Computed values

| Crystal | Symmetry | System | Theory | Remark | Result | expt. |
|---|---|---|---|---|---|---|
| Mg8S4Te3Se | P3m1 | - | PBE+D3(BJ) | - | calculated band gap 1.6 eV | - |
| RbK₇Mn₂O₆ | C2/m, No. 12 | - | DFT-r2SCAN | - | magnetic moment 0.0 μB per atom | - |
| Mo₂Se₃Te | P3m1, No. 156 | -0.5% uniaxial strain along [11-20] | HSE06@PBE | - | calculated band gap 1.0 eV | Mo2Se3Te (alloy, P63/mmc): optical gap 1.42 eV (1 layer, photoluminescence peak) |
| TaNb₂P₃ | Immm, No. 71 | - | MACE-MPA-0 (machine-learned potential) | without LO-TO splitting | highest zone-center phonon 331 cm⁻¹ | - |
| Na2PdC2 | P-3m1 | - | DFT-PBEsol | - | volume 18 Å³ per atom | - |
| Si2GeO6 | C222 | +2.4% biaxial strain in the (100) plane | DFT-PBEsol | - | electron effective mass 0.53 electron masses | - |
| α-quartz silica | P3₁21, No. 152 | - | rigid-ion Morse (force field) | - | volume 13 Å³ per atom | volume 12.56 Å³/atom (298 K, diffraction) |
| Na₃LiBr₄ | P4̄3m, No. 215 | - | PW91 | - | lowest optical phonon at the zone centre (negative if imaginary) -34.68 cm⁻¹ | - |
| Ni₂Cu₃Al₂ | R3m, No. 160 | -3% biaxial strain in the (0001) plane | DFT-PBEsol | doubtful | strain normal to the (0001) plane 2.025 % | - |
| RuNiSnSi | Pmn21 | +0.8% biaxial strain in the (100) plane | DFT-PBE | - | longest distance from Ru to its first shell of neighbours 2.408 Å; strain normal to the (100) plane -1.046 % | - |
| K6MnTe4 | P63mc | spins alternating (0001) planes | SCAN | doubtful: it includes the strain energy of another functional's geometry | energy relative to the ferromagnetic start -1.43 meV per Mn atom | - |
| Nb₃W₃PtAl | R3, No. 146 | - | DFT-PBEsol | - | density of states within about 0.2 eV of the Fermi level 1.190 states/eV per atom | - |
| Pb5HgS3Te3 | P3m1 | - | DFT-r2SCAN | - | hole mass (harmonic mean over directions) 0.778 m_e | - |
| PdZn | Pm3̄m, No. 221 | on the lattice of AuZn | DFT (LDA) | without LO-TO splitting | highest zone-center phonon 151 cm⁻¹ | - |
| Pt₅TlPb | P4/mmm, No. 123 | - | DFT-PBEsol | - | density of states within about 0.2 eV of the Fermi level 0.459 states/eV per atom | - |
| rubidium hexafluorobromate | R3̄, No. 148 | on the lattice of CsBrF6 | DFT-PBEsol | - | mean distance to the nearest neighbour 2.037 Å; mean distance from the Rb site to its 12 nearest neighbours 3.168 Å | - |
| WMo | R3̄m, No. 166 | at 12 GPa | DFT-PBEsol | - | volume 15 Å³ per atom | - |
| CrMnP₂S₆ | C2, No. 5 | +1.5% biaxial strain in the (001) plane | DFT-r2SCAN | - | largest spin moment on one atom 4.150 μB | - |
| LaNi₂Sn₂ | I4/mmm, No. 139 | at 2 GPa | DFT-r2SCAN | - | volume 20 Å³ per atom | - |
| Co3NiSi4 | R3 | -1.2% uniaxial strain along [0001] | DFT (LDA) | - | density of states within about 0.2 eV of the Fermi level 0.373 states/eV per atom; energy relative to the unstrained cell 1.610 meV/atom; uniaxial stress, positive in tension -3.978 GPa | - |
| MgVAsO₆ | Cm, No. 8 | - | DFT-PBEsol | - | volume 13 Å³ per atom | - |
| CaSn₃Se₂S₂ | P4/mmm, No. 123 | - | DFT-PBEsol | - | lattice constant a 5.833 Å; lattice constant c 5.838 Å; density 5.168 g/cm³; mean distance to the nearest neighbour 2.917 Å; shortest distance from Ca to its first shell of neighbours 2.917 Å; longest distance from Ca to its first shell of neighbours 2.919 Å | - |
| molybdenum phosphide | P6̄m2, No. 187 | -1% biaxial strain in the (0001) plane | PBE+D2 | - | volume 14 Å³ per atom | unstrained MoP (P-6m2): volume 14.35 Å³/atom (diffraction) |
| In₂GaAlN₄ | Ama2, No. 40 | - | SevenNet-0 (machine-learned potential) | - | volume 14 Å³ per atom | - |